DFT results

At the PBE+D3(BJ) level, ordered MgCl₁.₅Br₀.₅ [P3m1] shows a compression modulus of 22 GPa.

According to PET-OMat-S (machine-learned potential), rock-salt zirconium(III) nitride (remark: without LO-TO splitting) has a highest Γ-point phonon frequency of 462 cm⁻¹.

At the MEAM (force field) level, CoFe [C2/m] shows a volume per atom of 11.5 Å^3/atom. Experimentally, CoFe (Pm-3m) has a volume of 11.66 Å³/atom (diffraction).

At the PET-OMat-S (machine-learned potential) level, Mg₄CdCuO₆ [P2/m] shows a softest optical mode frequency at q = 0 (negative if unstable) of 80.33 cm⁻¹.

According to r2SCAN+rVV10, Pd (palladium) has a volume per atom of 14.7 Å^3/atom. Experimentally, Pd (Fm-3m) has a volume of 14.71 Å³/atom (diffraction).

According to PET-OMat-S (machine-learned potential), CaSn [Cmcm] has a volume per atom of 30.8 Å^3/atom.

According to AM05, B2 TaRu [Pm-3m] (remark: doubtful: the cell is unstable against strain in DFT) has a second-order elastic constant C11 of 136.9 GPa, a second-order elastic constant C12 of 347.5 GPa and a second-order elastic constant C44 of 94.51 GPa.

At the GGA-PBE level, LaHg2 [P6/mmm] shows a softest optical mode frequency at q = 0 (negative if unstable) of 41.75 cm⁻¹.